DFT results

crystal; symmetry; case; observed; functional; remark; result
(0001)-oriented rhombohedral WMo3 surface; R-3m, No. 166; 3.7 Å thick film; -; DFT (LDA); doubtful: it includes the strain energy of another functional's geometry; surface energy 3.71 J/m2
CoCuAl; -; (100) slab, ca. 7 Å thick, outermost aluminum exchanged for tin; -; DFT-PBE; doubtful; "mean distance to the nearest neighbour 2.491 Å; height between the outermost atoms 6.556 Å; distance from a replaced site to the nearest atom of the rest of the film 2.679 Å"
monoclinic Zr3Ti11MoN15; Cm, No. 8; -; -; DFT-r2SCAN; -; "lattice constant a 10.12 Å; lattice constant b 9.170 Å; lattice constant c 7.484 Å"
(001)-oriented cubic SnS2 surface; Fd-3m, No. 227; 5.3 Å thick film; -; DFT-PBE; -; surface energy 0.28 J/m2
trigonal Ga2TeSe; P3m1, No. 156; two-dimensional crystal, 3-layer stack; GaTe0.5Se0.5 (alloy, monoclinic, C2/m): band gap 1.8 eV (nanostructure, photoluminescence); r2SCAN+D3(BJ); -; computed smallest direct gap 1.205 eV
hexagonal Na3Ba3Bi2P; P-6, No. 174; -; -; HSE03; -; computed band gap 0.96 eV
(100)-oriented tetragonal TiAl surface; P4/nmm, No. 129; 8.4 Å thick film; -; DFT-PBEsol; -; work function 3.94 eV
orthorhombic Sn2SiC; Pmn2_1, No. 31; -; -; DFT-r2SCAN; -; "lattice constant a 3.148 Å; lattice constant b 9.085 Å; lattice constant c 5.311 Å; density 6.067 g/cm³; mean distance to the nearest neighbour 2.239 Å; mean distance from Sn to its nearest neighbour 2.600 Å"